Calculated properties

monoclinic Ag4HgGe2S7 (space group Cc) was studied in r²SCAN (remark: without LO-TO splitting), where its maximum zone-center phonon frequency (no LO-TO splitting) equals 415 cm-1. Within r2SCAN+rVV10, trigonal YCuTe2 (space group P3m1) (remark: without LO-TO splitting) is found to have a maximum zone-center phonon frequency (no LO-TO splitting) of 188 cm-1. Within r2SCAN+U, rhombohedral Ca3NiMnO6 (space group R-3c) (remark: without LO-TO splitting) is found to have a maximum zone-center phonon frequency (no LO-TO splitting) of 670 cm-1. orthorhombic InOF (space group Fddd) was studied in r²SCAN (remark: has imaginary modes; without LO-TO splitting), where its maximum zone-center phonon frequency (no LO-TO splitting) equals 612 cm-1. Within r²SCAN, Sr3PdGa10O20 (space group C2/m) (remark: without LO-TO splitting) is found to have a maximum zone-center phonon frequency (no LO-TO splitting) of 823 cm-1. CaSi6N8 (space group Imm2) was studied in r²SCAN (remark: without LO-TO splitting), where its maximum zone-center phonon frequency (no LO-TO splitting) equals 1106 cm-1. Within r2SCAN+rVV10, orthorhombic Sr3AsN (space group Pnma) (remark: without LO-TO splitting) is found to have a maximum zone-center phonon frequency (no LO-TO splitting) of 431 cm-1. beta-SrUO4 was studied in r²SCAN (remark: without LO-TO splitting), where its maximum zone-center phonon frequency (no LO-TO splitting) equals 759 cm-1. When Sr2NiWO6 (I4/m) is measured, the highest zone-centre phonon is 850 cm⁻¹ (powder, Raman). tetragonal Sr2NiWO6 (space group I4/m) was studied in r2SCAN+U (remark: without LO-TO splitting), where its maximum zone-center phonon frequency (no LO-TO splitting) equals 853 cm-1. Within r²SCAN, Sm3GaO6 (space group Cmc21) (remark: without LO-TO splitting) is found to have a maximum zone-center phonon frequency (no LO-TO splitting) of 661 cm-1. orthorhombic KCaF3 (space group Pnma) was studied in r²SCAN (remark: without LO-TO splitting), where its maximum zone-center phonon frequency (no LO-TO splitting) equals 445 cm-1. Within r²SCAN, monoclinic AuO (space group P21/c) (remark: without LO-TO splitting) is found to have a maximum zone-center phonon frequency (no LO-TO splitting) of 638 cm-1. monoclinic V3Sb2 (space group C2/m) was studied in r²SCAN (remark: without LO-TO splitting), where its maximum zone-center phonon frequency (no LO-TO splitting) equals 279 cm-1. hexagonal DyPtAs (space group P63/mmc) was studied in r²SCAN (remark: without LO-TO splitting), where its maximum zone-center phonon frequency (no LO-TO splitting) equals 218 cm-1. Prussian blue analogue K2NiFe(CN)6 was studied in r²SCAN (remark: has imaginary modes; without LO-TO splitting), where its maximum zone-center phonon frequency (no LO-TO splitting) equals 2206 cm-1. cubic Cr3B7O13Br (space group F-43c) was studied in r2SCAN+U (remark: without LO-TO splitting), where its maximum zone-center phonon frequency (no LO-TO splitting) equals 1240 cm-1.